- trippkeite CuAs2O4: r2SCAN+U calculated band gap 2.1 eV
- rutile MnF2 [P42/mnm]: DFT (r2SCAN) (remark: the highest of several in any direction; with HSE06's ε∞) LO(Γ) frequency 506 1/cm
- CaIrO3 [Cmcm]: B3LYP volume per atom 12 Å³/atom [measured: volume = 11.34 Å³/atom (diffraction)]
- Mo4GaS8 [F-43m, no. 216]: rVV10 spin contribution to the Mo magnetic moment 0.16 Bohr magnetons
- rock-salt CoO [Fm-3m, no. 225]: hybrid DFT (HSE06) (remark: in its own antiferromagnetic order) magnetic moment 0.0 Bohr magnetons per atom
- B11 AgZr: DFT-PBE volume per atom 20 Å³/atom [measured: volume = 19.85 Å³/atom (diffraction)]
- phenakite-type BeLi2F4: DFT-PBE formation enthalpy -3.1 eV/atom [measured: formation enthalpy = -2272.7 kJ/mol, or -3.365 eV/atom (hexagonal, 298 K)]
- α-Sm [R-3m]: rev-vdW-DF2 (remark: 4f moments left out) magnetic moment 0.0 Bohr magnetons per atom
- YbNaS2 [R-3m, no. 166]: rVV10 formation enthalpy -1.7 eV/atom
- beta-MoMgO4: SCAN calculated E_g^dir 4.12 eV [measured: band gap = 4.97 eV (single crystal, optical absorption edge)]
- KAsSe2 [Cc, no. 9]: PBE0 volume per atom 33 Å³/atom [measured: KAsSe2 (P1): volume = 30.79 Å³/atom (diffraction)]
- L12 In3Yb: vdW-DF3-opt2 longitudinal wave velocity v_l 3.18 km s⁻¹, transverse sound velocity 1.82 km s⁻¹, Debye temperature (Θ_D) 207 K